DFT results

MnP-type NiSi by r2SCAN meta-GGA -> volume 12 Å³ per atom [experimental value: volume 12.09 Å³/atom (diffraction)]
V5Ge3 (P63/mcm), ε_biax = -3% in the (0001) plane by CHGNet 0.3.0 (machine-learned potential) -> volume 14 Å³ per atom [experimental value: unstrained V5Ge3 (P63/mcm): volume 14.23 Å³/atom (diffraction)]
MnCo7 (Fm-3m), ε_biax = -1% in the (110) plane by MEAM (force field) -> volume 11 Å³ per atom
Nb6Re (R-3) by PET-OMAD-S (machine-learned potential) -> volume 17 Å³ per atom